Calculated properties

When MgHg2Zn3S6 (space group P3m1, No. 156) is calculated with PET-OMAD-S+D3(BJ) (machine-learned potential), the formation enthalpy is -0.73 eV per atom.
We ran DFT (r2SCAN) on zeta′-Au5Sn (at 20 GPa) and found that its volume change is -10.48 %.
When LiAlS2 (space group I-42d) is calculated with DFT (r2SCAN) (remark: without LO-TO splitting), the highest optical phonon frequency at Γ is 441 cm⁻¹.
We ran PET-OMat-S (machine-learned potential) on B2 NiMn (space group Pm-3m) (-0.8% uniaxial strain along [110]) and found that its min. optical phonon freq. at Γ (imag. as negative) is 240.4 cm⁻¹.
When AlYZn4 (space group P6/mmm, No. 191) is calculated with MS2, the cell volume per atom is 17.0 A^3/atom.
We ran HSE03 on Ga3In2As4Sb (space group Cm, No. 8) and found that its calculated bandgap is 0.45 eV.
We ran PET-OMat-S (machine-learned potential) on Sr2Pb (space group Fm-3m) and found that its formation enthalpy is -0.51 eV per atom.
When YTiGe (space group P4/nmm, No. 129) is calculated with vdW-DF3-opt1, the cell volume per atom is 20.3 A^3/atom. In the lab, YTiGe (P4/nmm) shows a volume of 20.85 Å³/atom (diffraction).
We ran DFT-PBEsol on TiSiO4 (space group Cmmm) and found that its transverse sound velocity v_t of the polycrystalline aggregate is 5.934 km s⁻¹ and its θ_D from elastic constants is 939.6 K.
We ran DFT (LDA) on InAl4Sb5 (space group Imm2, No. 44) and found that its m_h* (harmonic average over directions) is 0.176 mₑ.
We ran DFT (r2SCAN) on Ga2NAs (space group R3m, No. 160) (at 6 GPa) and found that its volume change is -5.181 %.
When ScOF (space group Pnma) is calculated with DFT-PBEsol (remark: without LO-TO splitting), the highest optical phonon frequency at Γ is 638 cm⁻¹.